compound & space group & case & method & remark & polycrystalline longitudinal sound velocity [km/s] & polycrystalline transverse sound velocity [km/s] & Debye temperature Θ$_{D}$ from the average sound velocity [K] & experimental value \\
\hline
NiSi & P2$_{1}$3, cubic & on the lattice of RuSi & MACE-MPA-0 (machine-learned potential) & - & 4.013 & 1.885 & 267.6 & unstrained NiSi (Pnma): Debye temperature = 497 K (single crystal, calorimetric, T^3 term of the low-temperature specific heat) \\
NaLaAlTaO6 & F-43m & - & CHGNet 0.3.0 (machine-learned potential) & - & 6.482 & 3.434 & 502.4 & - \\
MoZn$_{3}$ & Pm-3m, cubic & - & SevenNet-l3i5 (machine-learned potential) & - & 4.668 & 2.039 & 279.7 & - \\
ScTi$_{3}$N$_{4}$ & Pm-3m, cubic & - & GFN1-xTB (tight binding) & - & 7.263 & 3.936 & 621.8 & - \\
GaAl$_{2}$AsSb$_{2}$ & Imm2, orthorhombic & - & GGA-PBEsol & - & 4.703 & 2.656 & 293.5 & - \\
CuAl$_{2}$ & Fm-3m, cubic & on the lattice of PtAl2 & PET-MAD-S 1.6 (machine-learned potential) & - & 6.289 & 3.796 & 483.7 & unstrained CuAl2 (I4/mcm): Debye temperature = 402 K (single crystal, from elastic constants, pulse-echo-overlap elastic constants at 4.2 K) \\
LaS & Fm-3m, cubic & on the lattice of LaSe & MACE-MPA-0 (machine-learned potential) & - & 4.110 & 2.366 & 256.4 & unstrained LaS (Fm-3m): Debye temperature = 276 K (calorimetric, low-temperature specific heat) \\
CaCu$_{3}$Os$_{4}$O$_{12}$ & Im-3, cubic & - & MACE-MPA-0 (machine-learned potential) & - & 5.627 & 2.431 & 370.9 & - \\
ordered Ba$_{0.5}$Sr$_{0.5}$HfO$_{3}$ & Fm-3m, cubic & - & SevenNet-0 (machine-learned potential) & - & 6.183 & 3.559 & 482.3 & - \\
Cs$_{2}$LiLaI$_{6}$ & Fm-3m, cubic & - & SevenNet-0 (machine-learned potential) & - & 2.171 & 1.110 & 103.1 & - \\
ordered NiIn$_{1.25}$Ga$_{0.75}$ & P-43m, cubic & - & MACE-MPA-0 (machine-learned potential) & - & 3.893 & 1.937 & 244.1 & - \\
Mo2Ni & Fm-3m & - & EAM (force field) & doubtful: the cell is unstable against strain in DFT & 4.921 & 2.119 & 276.4 & - \\
ordered Hf$_{0.75}$Zr$_{0.25}$N & Pm-3m, cubic & - & SevenNet-l3i5 (machine-learned potential) & - & 5.902 & 3.160 & 461.4 & - \\
B1 PbTe & - & - & GGA-PBE & - & 3.006 & 1.757 & 177.0 & longitudinal speed of sound = 2900 m/s (NaCl type), transverse speed of sound = 1600 m/s (NaCl type), Debye temperature = 130 K (calorimetric, average over 20-260 K) \\
cubic CsSnBr$_{3}$ & Pm-3m, cubic & - & PET-OMat-S (machine-learned potential) & - & 2.766 & 1.454 & 140.2 & - \\
rock-salt SnS & - & - & SCAN & - & 4.504 & 2.571 & 293.2 & SnS (Pnma): longitudinal speed of sound = 3715 m/s (ultrasonic pulse echo), transverse speed of sound = 1701 m/s (ultrasonic pulse echo); SnS (phase not stated): Debye temperature = 270 K (80 K) \\
cubic Mg$_{2}$Sn & - & on the lattice of Mg2Pb & GGA-PBEsol & - & 4.526 & 2.725 & 300.7 & unstrained Mg2Sn (Fm-3m): Debye temperature = 240 K (300 K) \\
hcp Ag & P63/mmc & started as hcp & GGA-PBE & - & 3.580 & 1.675 & 214.9 & Ag (Fm-3m): longitudinal speed of sound = 3.65 km/s (polycrystal, 295 K); Ag (fcc, Fm-3m): transverse speed of sound = 1690 m/s, Debye temperature = 225 K \\
La$_{2}$MnFeO$_{6}$ & Fm-3m, cubic & - & PET-OMat-S (machine-learned potential) & - & 5.271 & 2.841 & 411.1 & - \\
ordered Y$_{3}$In$_{0.5}$Ga$_{0.5}$C & Fm-3m, cubic & on the lattice of Y6AlGaC2 & PET-MAD-S 1.6 (machine-learned potential) & - & 5.763 & 3.484 & 403.0 & - \\
ZrPtSn & F-43m, cubic & - & MACE-MPA-0+D3(BJ) (machine-learned potential) & - & 4.599 & 2.297 & 276.8 & - \\
face-centered cubic Rh & - & - & GFN1-xTB (tight binding) & - & 5.032 & 2.637 & 362.1 & longitudinal speed of sound = 6.194 km/s (298 K), transverse speed of sound = 3.64 km/s (polycrystal), Debye temperature = 512 K (compiled low-temperature limit) \\
Mo$_{6}$GaSb & Pm-3, cubic & - & PET-OMAD-S (machine-learned potential) & - & 6.214 & 3.478 & 462.3 & - \\
rock-salt HfN & Fm-3m, cubic & - & PET-MAD-S 1.6 (machine-learned potential) & - & 5.432 & 3.079 & 450.0 & Debye temperature = 421 K (B1, calorimetric, computed per mole of metal atoms, not per mole of all atoms, low-temperature specific heat) \\